Computed values

crystal, symmetry, case, method, driving force to decompose in water at pH 7 and 1.23 V [eV per atom], share of its atoms other than O and H that dissolve or leave as gas at pH 7 and 1.23 V [%], "volume of the solids with oxygen that it turns into at pH 7 and 1.23 V, over its own"
ZrO2, Pca21, pH: 7, "a Pourbaix diagram (r2SCAN, with tabulated energies of ions and oxides)", 0.00, 0.00, 0.0